First-principles data

Crystal; Space group; Case; Theory; Remark; Cell volume per atom [Å³ per atom]; measured
WCo₇; Fm3̄m; -; rVV10; -; 11.6; -
C5H4Cl2OS2; C2/c; -; HSE06+D3(BJ); -; 14.3; -
FePd (iron palladium); Pmma; -; DFT-LDA; -; 12.7; -
MoAl₂; P6₄22; -; DFT (r2SCAN); -; 15.2; -
TaNbRh6; P4/mmm; -4.5% biaxial strain in the (001) plane; DFT (PBEsol); -; 13.6; -
Ga₂O₃ (gallium oxide); Pnma; -; DFT (r2SCAN); doubtful: a label or description may not fit the structure that was computed; 11.7; Ga2O3 (C2/m): volume = 10.44 Å³/atom (273 K, diffraction)
SbPbF₇; P1̄; -; r2SCAN+rVV10; -; 13.5; -
C2H8N6NiS2; P21/c; at 1 GPa; r2SCAN+rVV10; -; 9.3; C2H8N6NiS2 (P21/c) at ambient pressure: volume = 10.35 Å³/atom (293 K, diffraction)